Mn-Pd-Ni compound MnPdNi6 [P-6m2] | r2SCAN | V/N 11.5 Å³ per atom
cubic spinel cadmium indate, at 12 gigapascals | PBEsol | V/N 12.9 Å³ per atom [experiment: CdIn2O4 (Fd-3m) at ambient pressure: volume = 13.75 Å³/atom (diffraction)]
zinc selenide [R3m] | PET-OMat-S (machine-learned potential) | V/N 23.6 Å³ per atom [experiment: ZnSe (F-43m): volume = 22.55 Å³/atom (diffraction)]
Hg2Mg2SSe3 [R3m], +1.5% [1-100] uniaxial strain | PET-OMAD-S (machine-learned potential) | V/N 26.6 Å³ per atom
Ca5CrSe6 (calcium chromium selenide) [C2/m] | r2SCAN | V/N 25.1 Å³ per atom
Co5Si6 [Immm] | PBEsol | V/N 10.9 Å³ per atom
TaYN2O [Pmc2_1] | r2SCAN | V/N 13.1 Å³ per atom
chalcopyrite silver gallium telluride | PBEsol | V/N 29.8 Å³ per atom [experiment: volume = 29.51 Å³/atom (diffraction)]